Calculated properties

Calculations on Ag₃Sn (P6₃/mmc, No. 194) ((101̄0) in-plane biaxial strain of +1.6%) with PBEsol yield a volume of 18.4 Å3/atom. In experiments on unstrained Ag3Sn (Pmmn), the volume is 18.49 Å³/atom (diffraction). With HSE06, we obtain for RhCu7 (Fm-3m) a volume of 12.2 Å3/atom. With r²SCAN+rVV10, we obtain for PbGe₆Se₃Te₄ (R3m, No. 160) a volume of 26.0 Å3/atom. Calculations on PtZn (Pmmn, No. 59) with r2SCAN yield a volume of 14.6 Å3/atom. Experiment gives PtZn (P4/mmm) a volume of 14.40 Å³/atom (diffraction). With SevenNet-0 (machine-learned potential), we obtain for Al₂Ga₃N₃As₂ (C2, No. 5) ((001) in-plane biaxial strain of +3%) a volume of 15.8 Å3/atom. With HSE06, we obtain for MgGeTeO₆ (P312, No. 149) a volume of 10.8 Å3/atom. With PBEsol, we obtain for La₂Sc₃GaN₆ (Pm, No. 6) a volume of 13.1 Å3/atom. With r2SCAN, we obtain for Zr₁₀CrW (P1̄, No. 2) ((001) in-plane biaxial strain of +0.8%) a volume of 21.7 Å3/atom. Calculations on Sc₄ZrAu (P4/mmm, No. 123) with PBEsol yield a volume of 22.0 Å3/atom. Calculations on MgHg₃S₂Se₂ (R3m, No. 160) with PBEsol+D3(BJ) yield a volume of 26.0 Å3/atom. Calculations on LaCuZnGe₂ (I4̄m2, No. 119) with BEEF-vdW yield a volume of 19.6 Å3/atom. Calculations on ZrAg₂Ga (Fm3̄m, No. 225) with PBEsol yield a volume of 17.5 Å3/atom. With rev-vdW-DF2, we obtain for Hf₂Sn₃S₄Se₆ (P3m1, No. 156) ((0001) in-plane biaxial strain of +1.5%) a volume of 25.0 Å3/atom. With SCAN, we obtain for CsAlS₂ (C2/c, No. 15) a volume of 30.8 Å3/atom. Calculations on Ni₂Al₃ (I4/mmm, No. 139) with PBEsol yield a volume of 12.5 Å3/atom. Calculations on CoNiPt2 (P-6m2) with EAM (force field) yield a volume of 12.6 Å3/atom. Calculations on Cs₂Cu₂CrTe₄ (C2/m, No. 12) with r2SCAN yield a volume of 30.5 Å3/atom. With PET-OMAD-S (machine-learned potential), we obtain for Cu₂SnSiP₄ (Fmm2, No. 42) a volume of 19.0 Å3/atom. Calculations on Sc₄CSeS₂ (P1̄, No. 2) ((001) in-plane biaxial strain of -2.4%) with r2SCAN yield a volume of 16.6 Å3/atom. With TM, we obtain for Be5Fe (F-43m) (-1.5% uniaxial strain along [001]) a volume of 8.0 Å3/atom. With SevenNet-l3i5 (machine-learned potential), we obtain for Pt2Mo-type VNi2 (Immm) a volume of 11.4 Å3/atom. In the lab, it shows a volume of 11.57 Å³/atom (diffraction). With SevenNet-0 (machine-learned potential), we obtain for Mo4Ir2PtAg (Pmm2) a volume of 15.5 Å3/atom. Calculations on MgLaPtIn₃ (Pmma, No. 51) ((001) in-plane biaxial strain of -1.5%) with r2SCAN yield a volume of 22.8 Å3/atom. Calculations on zirconia (Pca2₁, No. 29) with PBEsol yield a volume of 11.2 Å3/atom. In the lab, it shows a volume of 11.28 Å³/atom (diffraction).